Simulation summary

compound & symmetry & theory & remark & result & measured \\
\hline
Cd₆PbTe₇ & R3m, rhombohedral & PBEsol & - & mean atomic volume 35.7 Å³/atom & - \\
Sc₂PdAuAg₂ & Amm2, orthorhombic & BLYP & doubtful: it includes the strain energy of another functional's geometry & energy relative to the composition-weighted average of ScAuAg and ScPdAg in their I4mm forms -2.604 meV atom⁻¹ & - \\
AlLa₂ & C2/c, monoclinic & HSE06 & doubtful: it includes the strain energy of another functional's geometry & formation energy from the elements -0.23 eV/atom & - \\
copper gallium sulfide & R3̄m, rhombohedral & PBEsol & - & hole effective mass (harmonic mean over directions) 0.603 m0; polycrystalline shear modulus in the Voigt-Reuss-Hill approximation 19.64 GPa; Young's modulus E in the Hill approximation 54.30 GPa; second-order elastic constant C11 102.8 GPa; second-order elastic constant C12 37.15 GPa & CuGaS2 (I-42d): hole mass 0.69 m_e (single crystal, Hall-effect analysis) \\
TiNbCo₄Al₂ & Pmm2, orthorhombic & SevenNet-l3i5 (machine-learned potential) & - & polycrystalline shear modulus in the Voigt-Reuss-Hill approximation 59.89 GPa; Young's modulus E in the Hill approximation 162.1 GPa; νH 0.353; aggregate compressional wave velocity VP 6.195 km s⁻¹; polycrystalline transverse sound velocity 2.951 km s⁻¹; ΘD (elastic) 420.4 K & - \\
SrZn₂Cl₂F₄ & Cm, monoclinic & PBEsol & - & mean atomic volume 17.0 Å³/atom & - \\
LaAg₂ & I4/mmm, tetragonal & PET-OMAD-S (machine-learned potential) & - & mean atomic volume 23.0 Å³/atom & - \\
Hg4Sn3PbS4 & P3m1 & PBEsol & - & mean atomic volume 25.3 Å³/atom & - \\